Computed values

LaCuOTe in P4/nmm by PBE => cell length a 4.189 Å, lattice parameter c 9.428 Å; vs experiment: a = 4.181, c = 9.344 Å
Al₅CuNi₄ in C2/m by SevenNet-0 (machine-learned potential) => Voigt–Reuss–Hill shear modulus 44.50 GPa, isotropic Young's modulus in the Voigt–Reuss–Hill (VRH) scheme 120.2 GPa, maximum zone-centre phonon frequency ω_max of the modelled cell 369.7 1/cm, mixing energy relative to AlCu and AlNi in the C2/m structure -40.97 meV/atom, ν_VRH 0.350, polycrystalline longitudinal sound velocity 5.965 km/s
Cd₄IBr₅Cl₂, 2D slab by PBE (remark: doubtful: the cell and its end members may not have kept one structure) => E_mix (reference: Cd₂I₃Cl and Cd₂Br₃Cl sheets of the same type) 0.494 meV/atom
InGa₃As₂Sb₂ in P3m1 by PET-MAD-S 1.6 (machine-learned potential) => Voigt–Reuss–Hill shear modulus 28.97 GPa, isotropic Young's modulus in the Voigt–Reuss–Hill (VRH) scheme 73.37 GPa, C11 90.19 GPa, C12 33.65 GPa, C13 26.63 GPa, C33 118.3 GPa
W₃Ag in Pm3̄m, (111) surface, d_slab = 6.9 Å by PBEsol => mean distance to the closest neighbouring atom 2.728 Å, film thickness measured between the outermost atomic centers 5.055 Å, smallest interatomic separation 2.698 Å
AlB₂P₃ in Cmc2₁, neutral antisite P on the B sublattice, 72-site supercell by PBE => average nearest-neighbor outward relaxation at the defect site 0.219 Å, displacement d_max of the most displaced host atom 0.343 Å
Mg₅In in P6̄2m by PBEsol (remark: doubtful) => density of states within about 0.4 eV of the Fermi energy 0.382 states/eV per atom
Si₂CGe in R3m, (112̄0) surface, d_slab = 5.1 Å by r2SCAN => work function 4.93 eV
α-Ge₃N₄, neutral Ge monovacancy (site 2 of 2), 28-site supercell by PBEsol => total magnetic moment per cell 4 μB
tetragonal GeS₂ in I4̄2d, (110) surface, d_slab = 7.9 Å by PBEsol => mean distance to the closest neighbouring atom 2.164 Å, film thickness measured between the outermost atomic centers 7.711 Å, smallest interatomic separation 2.035 Å
CdPSe3 in R-3, sheet, 2 layers by LAK => directionally averaged hole effective mass (harmonic mean) 0.608 m_0
MnFe₃ in Pm3̄m by MEAM (force field) => mean atomic volume 11.9 Å³/atom
SnGeO4 in Cmmm, neutral O vacancy (next to 1 Ge and 2 Sn), 24-atom cell by HSE06 => calculated widest band gap in the vicinity of the Fermi level 2.413 eV, calculated HOMO-LUMO energy gap ΔEHL 2.413 eV
ordered Mg₀.₂₅Cd₀.₇₅O in Amm2, (010) surface, d_slab = 8.6 Å by HSE06 => calculated direct band gap 1.935 eV
Pt₃SSe₅ in R3 by PBE+D3(BJ) => mean atomic volume 19.4 Å³/atom
BaSr3In2Ta2O12 in I4mm by PBE (remark: doubtful) => directionally averaged hole effective mass (harmonic mean) 0.667 m_0